derived from AMSET without the carriers' screening of phonons (r2SCAN's bands fitted to HSE06's, with spin-orbit coupling), and from the phonons' Boltzmann equation (r2SCAN) run on chalcopyrite CuAlS2 finished: maximum p-type thermoelectric figure of merit at 600 K (κ_L scaled from 300 K) = 0.217
r2SCAN+D4 run on BiCdO2Cl [P21/m] finished: magnetic moment = 0.0 μB/atom
DD-r2SCANH with spin-orbit coupling run on MgZn4O5 [Cmc21] finished: DD-r²SCANH E_g(min. direct) − E_g(fundamental) = 0.00 eV
r2SCAN run on La2Ni2In [P4/mbm] finished: average volume per atom = 23 Å3/atom
strained cells' stresses (r2SCAN+rVV10) run on Ag2AlBSe4 [I-4] finished: longitudinal modulus C_L as entered in AMSET = 86 GPa
Meep, on r2SCAN run on gamma-TiCu [P4/nmm] finished: ER of the wire-grid polarizer (WGP) at 248 nm = 29.6 dB, 248 nm transmittance as a wire-grid polarizer = 47 %
r2SCAN run on MoNi5Cu2 [I4/mmm] finished: calculated bandgap energy = 0.0 eV
r2SCAN run on Cu2PSe3 [Imm2] finished: bulk modulus B_0 = 64 GPa
HSE06 with independent particles, at 248 nm run on AlSiO3 [P-31m] finished: HSE06 birefringence at 248 nm (if below the direct band gap) = 0.004, real part of the refractive index at 248 nm from HSE06 bands (provided the direct gap exceeds the photon energy) = 1.79
r2SCANh run on BaCdGa4O8 [Imm2] finished: total (electronic + ionic) dielectric constant = 11
r2SCAN run on Ca2PF [Pnma] finished: ρ = 2.61 g/cm3, E_coh = 4.54 eV/atom
r2SCAN run on BaCu3Ge2 [P6/mmm] finished: magnetic moment = 0.0 μB/atom
a fit to the RPA's screening (on r2SCAN's bands) run on zinc-blende GeSi finished: range-separation parameter = 1.22 Å⁻¹
r2SCAN+rVV10 run on Tl2P2S6 [Immm] finished: lattice contribution to the thermal conductivity along a at 300 K (Boltzmann transport, r2SCAN functional) = 0.53 W/(m K), b-axis κ_l at T = 300 K obtained by solving the BTE with the r²SCAN functional = 0.37 W/(m K), lattice thermal conductivity along [001] at 300 K obtained by solving the BTE with r2SCAN force constants = 0.49 W/(m K), phonon mean free path at 50% cumulative lattice thermal conductivity at 300 K (BTE, r2SCAN) = 4.9 nm, average LTC at 300 K excluding isotope scattering, from r2SCAN Boltzmann transport calculations = 0.47 W/(m K), 4ph scattering rate Γ_4ph normalised by the total rate for heat-carrying modes at 300 K (BTE with r2SCAN force constants) = 33.3 %
r2SCAN run on Pt8Si2B [C2/m], (100) surface plane finished: surface energy γ = 1.6 J m-2
rev-vdW-DF2 run on Th2Ru2Pb [Cmmm] finished: formation energy from the elements = -0.5 eV/atom
r2SCAN run on TiGe2O6 [C2/c] finished: lattice contribution to the thermal conductivity along a at 300 K (Boltzmann transport, r2SCAN functional) = 2.65 W/(m K), b-axis κ_l at T = 300 K obtained by solving the BTE with the r²SCAN functional = 2.68 W/(m K), lattice thermal conductivity along [001] at 300 K obtained by solving the BTE with r2SCAN force constants = 4.85 W/(m K), phonon mean free path at 50% cumulative lattice thermal conductivity at 300 K (BTE, r2SCAN) = 6.8 nm, average LTC at 300 K excluding isotope scattering, from r2SCAN Boltzmann transport calculations = 3.37 W/(m K), 4ph scattering rate Γ_4ph normalised by the total rate for heat-carrying modes at 300 K (BTE with r2SCAN force constants) = 28.6 %
r2SCAN with the coupling to phonons run on Mg6Al7 [R-3m] finished: r2SCAN Sommerfeld coefficient = 15.36 mJ/(mol K²)
r2SCAN, at 0 K, by one route run on LiYMgWO6 [P21] finished: spontaneous polarisation = 44.5 μC/cm²
HSE06 run on Ag3In2GaSe6 [C2] finished: calculated bandgap energy = 1.1 eV
HSE06+D3 run on BeAu2SiTe4 [I-4] finished: magnetic moment = 0.0 μB/atom
optB86b-vdW run on 2H-TaS2 finished: average volume per atom = 19 Å3/atom; vs experiment: volume = 19.18 Å³/atom (diffraction)
r2SCAN run on YAl7N8 [Cm], (021) surface plane finished: surface energy γ = 1.8 J m-2
r2SCAN+U run on CuAu2RuO4 [P2/m] finished: ρ = 10.24 g/cm3, formation energy with respect to competing phases = 43 meV/atom, electronic density of states at the Fermi level N(E_F) = 0.10 per eV per atom
Boltzmann equation in r2SCAN+D4 run on HfSeS [P3m1] finished: coherence fraction κ_C/(κ_P + κ_C) at 300 K from r2SCAN BTE calculations = 0.52 %, average lattice thermal conductivity at 300 K from the Boltzmann transport equation with r2SCAN = 10.18 W/(m K), r2SCAN+vdW average phonon linewidth-to-frequency ratio at 300 K = 3.2 %, smallest eigenvalue of the κ_L tensor at 300 K (r2SCAN-BTE) = 1.70 W/(m K), κ_lat anisotropy (most conductive over least conductive direction) at T = 300 K in r2SCAN with a dispersion correction = 8.5
r2SCAN+rVV10, for the best-conducting or the mean polarisation run on Sc5S7 [C2/m] (remark: above a zero of ε1 at 1.03 eV that is too damped to count) finished: lowest plasmon energy (best-conducting or mean polarization) = 19.58 eV
r2SCAN run on Sc2Pd5Ag [Pbam] finished: ρ = 9.50 g/cm3, formation energy with respect to competing phases = -31 meV/atom, E_coh = 4.75 eV/atom, electronic density of states at the Fermi level N(E_F) = 0.21 per eV per atom
r2SCAN run on Zr5Bi [Cmmm] finished: bulk modulus B_0 = 94 GPa
Eliashberg theory (on r2SCAN's linear response, with PBEsol's spin-orbit correction) run on ScHf2N3 [P-3m1] finished: linear specific heat coefficient γ_el (r2SCAN, incl. any SOC correction) = 5.63 mJ/(mol K²), anisotropic Eliashberg Tc with the r2SCAN functional (incl. SOC correction, if any) = 4.9 K, electron-phonon coupling strength = 0.59, superconducting T_c within the isotropic approximation to Eliashberg theory = 4.4 K, spread of the SC gap Δ(k) over the FS (r2SCAN, incl. any SOC correction) = 55 %, intrinsic London penetration depth from r²SCAN, with any correction for spin-orbit coupling = 35 nm
the Boltzmann equation for a metal (r2SCAN, scaled by Ziman's formula, with PBEsol's spin-orbit correction) run on ZrTa3C4 [Cmmm], spin-orbit: if heavy finished: phonon-limited resistivity at 77 K from the Ziman formula (r2SCAN, including any spin-orbit correction) = 3.40 uOhm cm
phonons at Γ and the response to a field (r2SCAN+rVV10) run on HgCd7Te8 [F-43m] finished: total (electronic + ionic) dielectric constant passed to AMSET = 11.7, effective phonon energy for polar optical scattering = 17 meV
r2SCAN run on LiGd2RuO6 [P21/c] finished: average volume per atom = 12 Å3/atom